First-principles data

When SrNi2O4 [P-1] is calculated with r²SCAN+U, the enthalpy of formation is -1.64 eV atom⁻¹.

We ran r²SCAN on cubic potassium hexahydridosilicate [Fm-3m] and found that its enthalpy of formation is -0.25 eV atom⁻¹.

When NbMnBe2 [R-3m] is calculated with GGA-PBEsol, the enthalpy of formation is -0.07 eV atom⁻¹.

When CuScO [P4/nmm] is calculated with r²SCAN, the enthalpy of formation is -2.02 eV atom⁻¹.

We ran r²SCAN on CaSi2Sb [P21] and found that its enthalpy of formation is -0.48 eV atom⁻¹.

When FePtInO5 [Pbam] is calculated with r²SCAN+U, the enthalpy of formation is -1.34 eV atom⁻¹.

When tetragonal MoNb₂Zn₆ [I4/mmm] is calculated with r²SCAN, the enthalpy of formation is -0.04 eV atom⁻¹.

When RuIr3 [Pm-3m] is calculated with r²SCAN, the enthalpy of formation is -0.04 eV atom⁻¹.

When monoclinic Ni₂Sn₂V [P2₁/c] is calculated with r²SCAN, the enthalpy of formation is -0.14 eV atom⁻¹.

We ran r²SCAN on Co2VGa [Fm-3m] and found that its enthalpy of formation is -0.32 eV atom⁻¹. Experiment gives Co2VGa (Fm-3m) a formation enthalpy of -113 kJ/mol, or -0.294 eV per atom (at 298 K, by direct synthesis calorimetry).

When GeSe3S [P31] is calculated with r²SCAN+rVV10, the enthalpy of formation is -0.17 eV atom⁻¹.

We ran r²SCAN on orthorhombic CTi₃ [Pbcn] and found that its enthalpy of formation is -0.47 eV atom⁻¹.